DFT results

* Au1 Cu1 Si2 Y1 [I-4m2, no. 119]: DFT-PBEsol (remark: without LO-TO splitting) highest-frequency Γ mode without LO–TO splitting 485 cm^-1
* Cu6 In6 La1 [C2/m, no. 12], Pb replacing In (site 2 of 3), substitution level 1/12: DFT-r2SCAN near-Fermi-level density of states (DOS, window half-width ≈ 0.4 eV) 0.276 states/eV per atom
* Ca2 S6 Y3 [C2/m, no. 12], neutral Ca monovacancy, periodic cell with 33 atoms: DFT-r2SCAN near-Fermi-level density of states (DOS, window half-width ≈ 0.4 eV) 0.161 states/eV per atom
* MgCdSeTe [Cc], neutral Se vacancy, 32-atom cell: DFT-PBEsol theoretical maximum bandgap in the neighbourhood of the Fermi energy 1.683 eV, theoretical HOMO-LUMO gap 1.683 eV
* NpRu2Si2 [I4/mmm], (100) surface, 4.1 Å film: DFT (LDA) vacuum work function 4.77 eV
* Ag1 Ca5(1 1 0) surface [P4/mmm, no. 123], 8.0 Å thick: DFT-r2SCAN γ_surf 0.53 J m-2
* hafnium(III) nitride(10-10) surface [P6_3/mmc, no. 194], 10.8 Å thick: DFT-PBEsol theoretical VBM–CBM gap 0.00 eV; vs experiment: bulk HfN (Fm-3m): band gap = 0 eV (a metal, no gap)
* Mg4RhCu3 [P4/mmm], neutral Mg-on-Cu antisite (site 1 of 3), 32-atom cell, from the pure elements: DFT-PBEsol energy of formation 0.36 eV
* Pt1 Rh1 V6 [Pm-3, no. 200], Ir replacing Rh, substitution level 1/4: MS1 (remark: doubtful: it includes the strain energy of another functional's geometry) ΔE_sub -0.73 eV
* Al3 Mg2 Rh1 [R-3m, no. 166], Au replacing Rh, substitution level 1/4: optB86b-vdW (remark: doubtful: it includes the strain energy of another functional's geometry) ΔE_sub 1.28 eV
* Fe2 In1 Zr2 [P4/mbm, no. 127]: DFT-r2SCAN near-Fermi-level density of states (DOS, window half-width ≈ 0.4 eV) 0.704 states/eV per atom, near-EF spin polarization -8.90 %, max. atomic spin moment ms 2.343 μ_B
* Mg4 N8 Nb3 Zr1 [R-3m, no. 166], neutral Nb monovacancy, periodic cell with 32 atoms: mBEEF near-Fermi-level density of states (DOS, window half-width ≈ 0.4 eV) 0.156 states/eV per atom